We ran DFT-PBEsol on AlIn2Sb3 (I-4m2) and found that its computed lowest direct bandgap is 0.182 eV.

When wurtzite GaN (P63mc) (at 5 GPa) is calculated with SevenNet-0 (machine-learned potential), the V/N is 11.4 Å3/atom. When GaN (P63mc) at ambient pressure is measured, the volume is 11.52 Å³/atom (diffraction).

We ran DFT-r2SCAN on TiSiO4 (P-6m2) and found that its V/N is 20.5 Å3/atom.

We ran DFT-PBE on RhRu5 (P-3m1) (-2.4% biaxial strain in the (0001) plane) and found that its V/N is 13.3 Å3/atom.

When RuW (Cmmm) (on the lattice of WMo) is calculated with PET-MAD-S 1.6 (machine-learned potential), the minimum optical phonon frequency ω_min at the Γ point (imaginary modes negative) is -70.58 1/cm.

When Mg2SSe (R-3m) (+2.4% biaxial strain in the (11-20) plane) is calculated with DFT (LDA) (remark: doubtful), the electron effective mass m* is 0.31 m₀.

When Fe3S4 (Fd-3m) is calculated with DFT-PBEsol, the formation enthalpy is -0.50 eV atom⁻¹.

We ran DFT-PBEsol on cubic perovskite BiRbO3 (on the lattice of CsBiO3) and found that its mean nearest-neighbour (NN) spacing is 2.351 angstrom and its mean distance between the rubidium site and the 12 closest atoms is 3.070 angstrom.